DFT results

r²SCAN run on ZnO [F4̄3m, #216], (110) face, 8.1 Å thick film finished: calculated bandgap = 1.61 eV [expt.: bulk ZnO (zinc blende, F-43m): band gap = 3.27 eV]
HSE run on rock-salt AlN finished: calculated bandgap = 6.07 eV [expt.: AlN (2H wurtzite, P63mc): band gap = 6.3 eV (direct)]
GGA-PBE run on Pb₄S₂SeTe [R3m, #160], (112̄0) face, 4.4 Å thick film finished: calculated bandgap = 1.59 eV
HSE06+D3(BJ)-ATM run on Sn₂CdHgBa₄ [R3̄m, #166], (101̄0) face, 3.5 Å thick film finished: calculated bandgap = 0.00 eV
HSE06@PBE run on Y₂La₂N₃F₃ [Pm, #6] finished: calculated bandgap = 3.00 eV
HSE06@PBE run on ZrHfO₄ [Pc, #7], (010) face, 5.2 Å thick film finished: calculated bandgap = 5.82 eV
HSE06@PBE run on RbLiF2 [C2/c], (001) surface, 3.9 Å film finished: calculated bandgap = 6.98 eV
PW91 run on Pb4SiGe [P4/mmm], (101) surface, 4.1 Å film finished: calculated bandgap = 0.00 eV
DFT-LDA run on rutile-type ZrO₂ finished: calculated bandgap = 3.44 eV [expt.: ZrO2 (P21/c): band gap = 5.5 eV]
BLYP run on CsRbPtI6 [F-43m] finished: calculated bandgap = 0.38 eV
DFT-LDA run on InGaNAs [P3m1], (11-20) surface, 5.6 Å film finished: calculated bandgap = 0.23 eV
r²SCAN run on Ga₃TiO₆ [R3, #146] finished: calculated bandgap = 0.00 eV
HSE06@PBE run on 2H-AlAuO₂ finished: calculated bandgap = 1.46 eV
SCAN run on rock-salt CdS [Fm3̄m, #225] finished: calculated bandgap = 0.63 eV [expt.: CdS (phase not stated): band gap = 2.4 eV (bulk macrocrystals)]
PBE+D3 run on Sn₂SSe₃ [Pm, #6], 2D sheet, number of layers: 1 finished: calculated bandgap = 0.79 eV
HSE run on V₂LuYO₈ [I4̄, #82] finished: calculated bandgap = 4.16 eV
r2SCAN+rVV10 run on PbZnO2 [P4mm], sheet, 1 layer finished: calculated bandgap = 2.07 eV
HSE run on Al₃In₃Sb₅P [Cm, #8] finished: calculated bandgap = 1.40 eV
HSE run on ScSbSe₂Te [R3m, #160] finished: calculated bandgap = 1.00 eV
r²SCAN run on SnPbS₂ [Amm2, #38], (010) face, 6.2 Å thick film finished: calculated bandgap = 0.98 eV [expt.: bulk SnPbS2 (Pnma): optical gap = 1.05 eV]
HSE06+D3(BJ) run on AgP₂ [P2₁/c, #14], (100) face, 11.3 Å thick film finished: calculated bandgap = 1.76 eV
GGA-PBE run on Sn₂Rb₂O₃ [R3̄m, #166] finished: calculated bandgap = 0.84 eV
GGA-PBEsol run on PtPd₃Te₄ [P3̄m1, #164] finished: calculated bandgap = 0.00 eV
GGA-PBEsol run on corundum-type In2O3 [R-3c], (0001) surface, 4.8 Å film finished: calculated bandgap = 1.21 eV [expt.: bulk In2O3 (corundum type, R-3c): band gap = 3.0 eV (approximate)]
r²SCAN run on TiHf₄N₅ [I4/mmm, #139] finished: calculated bandgap = 0.00 eV
r²SCAN run on Cr₃B₄ [Immm, #71] finished: calculated bandgap = 0.00 eV [expt.: band gap = 0 eV (metallic, no gap)]
HSE06@PBE run on Si₂CN₄ [Aea2, #41], (100) face, 5.5 Å thick film finished: calculated bandgap = 4.94 eV
HSE run on AlInN₂ [I4̄2d, #122], (110) face, 8.3 Å thick film finished: calculated bandgap = 2.05 eV [expt.: Al0.5In0.5N (alloy, wurtzite, P63mc): optical gap = 2.56 eV (film, sputtered on sapphire, degenerate n-type 10^20-10^21 cm-3, Burstein-Moss shifted)]
r2SCAN+D3(BJ) run on BiSbI₆ [P312, #149], 2D sheet, number of layers: 1 finished: calculated bandgap = 2.58 eV
GW (G0W0@PBE) run on ZnMgO₂ [P4/mmm, #123] finished: calculated bandgap = 3.48 eV [expt.: Mg0.5Zn0.5O (alloy): band gap = 4.5 eV (film)]
HSE06@PBE run on c-BN, (110) face, 9.0 Å thick film finished: calculated bandgap = 3.79 eV [expt.: bulk BN (cubic (zincblende), F-43m): band gap = 6.0 eV (indirect)]
GGA-PBE run on GeSi₅ [P3m1, #156], (112̄0) face, H-passivated thin film, t = 7.7 Å finished: calculated bandgap = 1.24 eV